Calculated properties

orthorhombic caesium zinc phosphate (CsZnPO4) (space group Pnma, No. 62) | r2SCAN+rVV10 | calculated Kane energy of the transition across the least direct gap: 0.00 eV
monoclinic Ge7SiAs8Se8 (space group C2/c, No. 15) | HSE06 hybrid DFT | calculated band gap: 2.32 eV
orthorhombic RbKNa2O2 (space group Pmma, No. 51) | HSE06 hybrid DFT | calculated least direct gap: 3.82 eV
tetragonal Ba6CdSn3Nb2O18 (space group I4/m, No. 87) | r2SCAN meta-GGA | shear modulus: 79 GPa | Young's modulus: 201 GPa
LuCo2Be3 (space group P6/mmm) | r2SCAN meta-GGA | formation energy: -0.18 eV/atom
tetragonal Rb2Li2TiTe4 (space group P42/mcm, No. 132), gap: HSE06, wavelength: 589, thickness: 500 | r2SCAN+rVV10 with independent particles and HSE06's gap | electronic permittivity by independent particles: 5.38
rhombohedral Ti6C3O4 (space group R-3m, No. 166) | r2SCAN meta-GGA | formation energy: -2.05 eV/atom
SrSiTeO6 (space group P312) | r2SCAN, of the electrons alone, at long wavelengths | refractive index: 1.770 | birefringence: 0.138
tetragonal Ni5GaP (space group P4/mmm, No. 123) | isotropic Eliashberg theory in PBEsol | superconducting temperature by isotropic Eliashberg theory: 0.0 K
SrLa4Ti4O15 (space group P-3c1) | GGA-PBEsol (remark: without LO-TO splitting) | highest zone-center phonon frequency: 776 cm-1
cubic LaPt (space group Fm-3m, No. 225) | GGA-PBE | volume: 27.3 Å³/atom
AgCd2NbF6 (space group R-3) | vdW-DF3-opt2 | net magnetic moment: 0.00 μB/atom
cubic Fe3NiN (space group Pm-3m, No. 221) | r2SCAN meta-GGA | net magnetic moment: 1.77 μB/atom; vs experiment: saturation moment per atom 1.43 μB (powder)
monoclinic Tl2(OH)Cl (space group P21/m, No. 11) | r2SCAN meta-GGA | density: 6.98 g/cm³ | energy above competing phases: 15 meV/atom | cohesive energy: 3.10 eV/atom
tetragonal VGa3 (space group I4/mmm, No. 139) | r2SCAN meta-GGA | energy above competing phases: 43 meV/atom | states at Fermi level: 0.19 per eV per atom
1T-tin(IV) selenide | strained cells' stresses (r2SCAN+rVV10) | longitudinal modulus, as AMSET was given it: 60 GPa